Computed values

| formula | symmetry | experiment | method | mean atomic volume [Å³ per atom] |
|---|---|---|---|---|
| CsSm2AsS2 | No. 164 | - | r2SCAN+rVV10 | 28.8 |
| dititanium trisulfide | No. 12 | - | r²SCAN | 17.4 |
| Ta3Sb | No. 223 | volume = 18.24 Å³/atom (diffraction) | r²SCAN | 18.3 |
| Co10GaB3 | No. 225 | - | r²SCAN | 9.9 |
| ZnHf(BO3)2 | No. 148 | - | r2SCANh | 9.8 |
| Ti3C2As | No. 166 | - | r²SCAN | 12.2 |
| zinc fluoroberyllate | No. 141 | - | r²SCAN | 9.9 |
| Ca4CdO5 | C2/m | - | HSEsol | 13.2 |